Q: What does PBEsol give for Co$_3$Pd (space group #12)?
A: The D(E) averaged from about 0.2 eV below to about 0.2 eV above E$_F$ is 1.062 states/eV per atom, the mean Fermi speed is 2.913 10⁵ m/s, the spin polarization around the Fermi energy is -73.15 % and the maximum site-projected spin moment is 1.780 μB.

Task: estimate the PBEsol result for alpha-quartz GeO2 (space group P3221) (remark: doubtful).
Answer: mean nearest-neighbour distance 1.752 Å

Q: What does PBE+D3(BJ) give for orthorhombic Ba$_2$SiO$_4$ (at 4 GPa)?
A: The computed smallest direct gap is 5.087 eV.

Q: What does r²SCAN+rVV10 give for hcp Ni (remark: doubtful)?
A: The mean Fermi speed is 2.719 10⁵ m/s.

Task: estimate the PBE+D3 result for orthorhombic CsPbBr$_3$.
Answer: computed VBM–CBM gap 2.91 eV

Q: What does PBEsol give for Fe2IrCo (space group Cmmm)?
A: The net magnetic moment μ is 1.86 μB per atom.

Task: estimate the PBEsol result for LiNa$_7$O$_4$ (space group #12).
Answer: computed VBM–CBM gap 1.31 eV

Q: What does LDA give for Ga$_4$N$_3$As (space group #38) (at 1.5 GPa)?
A: The computed VBM–CBM gap is 0.00 eV.

As measured, AlCu (C2/m) has a volume of 14.03 Å³/atom (diffraction).
Q: What does r2SCAN give for AlCu (space group #166)?
A: The V/N is 13.3 Å³ per atom.

Task: estimate the PET-MAD-S 1.6 (machine-learned potential) result for Pb$_2$CuWSe$_6$ (space group #87) (remark: without LO-TO splitting).
Answer: highest phonon wavenumber at q = 0 (without LO–TO splitting) 251 cm⁻¹

In experiments on HfO2 (P21/c), the shear modulus is 109.2 GPa (powder, sonic resonance at room temperature). In experiments on HfO2 (monoclinic, P21/c), the Young's modulus is 240 GPa (298 K). In experiments on HfO2 (phase not stated), the Poisson's ratio is 0.2.
Task: estimate the r2SCAN result for HfO$_2$ (space group #137).
Answer: shear modulus (VRH average) 64.36 GPa, Hill-averaged Young's modulus 174.6 GPa, structural energy difference relative to the Pca21 form 27.37 meV atom⁻¹ and ν$_H$ 0.357

Task: estimate the LDA result for AlB$_6$N$_7$ (space group #42) (at 1 GPa).
Answer: electron band mass 0.51 m₀

Q: What does PBEsol give for Cu$_2$HOI (space group #62) (at 8 GPa)?
A: The ρ is 6.817 g cm⁻³, the mean nearest-neighbour distance is 1.720 Å, the min. O–1NN distance is 0.996 Å, the longest center-to-vertex distance in the O coordination polyhedron is 0.996 Å and the (V − V$_0$)/V$_0$ is -23.06 %.

Task: estimate the PBE result for YAl4N5 (space group R-3m).
Answer: lattice parameter a 3.012 Å, length of lattice vector c 36.90 Å, ρ 4.587 g cm⁻³, mean nearest-neighbour distance 2.105 Å, min. Y–1NN distance 2.311 Å and longest center-to-vertex distance in the Y coordination polyhedron 2.311 Å

Task: estimate the optB88-vdW result for MgAgZnSb (space group #216).
Answer: D(E) averaged from about 0.2 eV below to about 0.2 eV above E$_F$ 0.338 states/eV per atom and mean Fermi speed 9.108 10⁵ m/s

As measured, ZrN (Fm-3m) has a bulk modulus of 216 GPa (single crystal, from measured single-crystal elastic constants).
Task: estimate the PBE result for ZrN (space group #194).
Answer: compression modulus 246 GPa